crystal; symmetry; case; measured; functional; remark; result
tetragonal CuAg4La5(110) surface; #123; film thickness 10.4 Å; -; r²SCAN; -; "nearest-neighbor distance averaged over all atoms 3.076 Å; distance between the top and bottom atomic planes of the slab 8.328 Å; minimum nearest-neighbour distance 2.925 Å"
monoclinic Pt19Ir2Rh15; #8; close dopant pair; -; HISS; doubtful: it includes the strain energy of another functional's geometry; energy of the pair relative to the two isolated defects -0.079 eV
orthorhombic Al2ZnPt5; #65; V_Zn[0], cell size N_atoms = 32; -; r2SCAN+rVV10; -; DOS within ~0.4 eV of E_F 0.320 states/eV per atom
half-Heusler ErAuSn; F-43m; -; -; HSE06; -; net magnetic moment μ 1.00 μ_B/atom
D024 TiPd3; P63/mmc; Au substituting for Ti (site 2 of 2), 1 in 12; -; HSE06; -; DOS within ~0.4 eV of E_F 0.176 states/eV per atom
trigonal VMnKF6(11-20) surface; #149; film thickness 10.9 Å; -; r²SCAN; -; "nearest-neighbor distance averaged over all atoms 1.997 Å; distance between the top and bottom atomic planes of the slab 10.08 Å; minimum nearest-neighbour distance 1.814 Å"
hexagonal SrHOBr; #186; -; -; PBEsol; -; electron effective mass m* 0.34 m_0
hexagonal InNiNb4C2; #187; -; -; r2SCAN+rVV10; -; DOS within ~0.2 eV of E_F 0.474 states/eV per atom
orthorhombic HfBaS3(001) surface; #62; film thickness 3.5 Å; -; SG4; -; ionisation energy 4.63 eV
tetragonal Zn5Ag2Ni(100) surface; #139; film thickness 8.0 Å; -; HSE06; -; WF 4.07 eV
FeB-type TiSi; #62; -; -; HSE06; -; DOS within ~0.2 eV of E_F 0.195 states/eV per atom
trigonal Al3AgCo; #156; Sn_Al (8-fold site), 1-in-18 replacement; -; r2SCAN+SOC; -; ΔE_sub 0.59 eV
rhombohedral ZnCu2O4; #160; Au_Zn (6-fold site), 1-in-4 replacement; -; LDA; doubtful: it includes the strain energy of another functional's geometry; ΔE_sub 3.77 eV
orthorhombic AuNb5; #65; -; -; PBEsol; -; DOS within ~0.4 eV of E_F 0.917 states/eV per atom
Nb2CuSn; P4/mmm; neutral Cu vacancy, 32-atom cell; -; PBEsol; -; DOS within ~0.4 eV of E_F 0.546 states/eV per atom
tetragonal TaLaO4(001) surface; #88; film thickness 11.5 Å; -; vdW-DF2; -; ionisation energy 7.09 eV
orthorhombic ordered MoS1.5Se0.5; #26; Cu_i[0], 24-atom host supercell, chemical potentials taken from the elemental phases; -; LDA; doubtful: it includes the strain energy of another functional's geometry; ΔE_f 0.93 eV
InGa3AsSb3; Cm; -; -; PBEsol; -; average volume per atom 22.7 Å^3/atom
trigonal Ag3Rh2Mg4; #164; V_Rh[0], 36-atom host supercell, chemical potentials taken from the elemental phases; -; PBEsol; -; ΔE_f 0.93 eV
hexagonal Nb3Ti3Ge2Si; #189; -; -; r²SCAN; -; "lattice parameter a 6.839 Å; unit cell dimension c 3.606 Å; mass density 6.772 g/cm3; nearest-neighbor distance averaged over all atoms 2.598 Å; minimum nearest-neighbour distance 2.483 Å"
tetragonal AuPtLaSi2(100) surface; #129; film thickness 8.6 Å; -; r²SCAN; -; WF 4.14 eV
monoclinic Ni3Ca2O8(110) surface; #12; film thickness 5.0 Å; -; PBEsol; -; electron affinity (EA) 4.92 eV
rhombohedral IrAg2Br6; #148; -; -; optB86b-vdW; -; DOS within ~0.4 eV of E_F 0.807 states/eV per atom
BaSi; Pnma; -; BaSi (Cmcm): formation enthalpy -100.2 kJ/mol (powder, Knudsen effusion vapour pressures); SevenNet-0 (machine-learned potential); -; heat of formation -0.46 eV per atom
trigonal Bi2AgNi(11-20) surface; #164; film thickness 12.9 Å; -; LDA; -; WF 4.39 eV
hexagonal Ga5Mn6; #194; V_Ga[0] (next to 2 Ga and 6 Mn), gallium-rich, 44 atoms/cell; -; r²SCAN; -; ΔE_f 0.76 eV
cubic InAgCa2; #225; Au_Ag, 1-in-8 replacement; -; PET-OMAD-S (machine-learned potential); -; ΔE_sub -0.77 eV
trigonal CdPb2SeTe2; #156; V_Te[0] (next to 3 Cd and 3 Pb), cell size N_atoms = 24; -; M06-SX; -; "theoretical maximum gap around the Fermi energy 0.636 eV; theoretical occupied-unoccupied gap 0.290 eV"
orthorhombic AgScTe2O8(010) surface; #65; film thickness 3.6 Å; -; mBEEF; doubtful: it includes the strain energy of another functional's geometry; surface formation energy 0.39 J/m2
Ga2TeS; C2/m; sheet, 1 layer; -; PBEsol+D3(BJ); -; theoretical VBM–CBM gap 1.31 eV
monoclinic Mo8W2Nb(100) surface; #12; film thickness 5.6 Å; -; HSE06; -; theoretical VBM–CBM gap 0.00 eV
tetragonal Au2RhSc; #119; -; -; r²SCAN; -; "lattice parameter a 4.080 Å; unit cell dimension c 8.043 Å"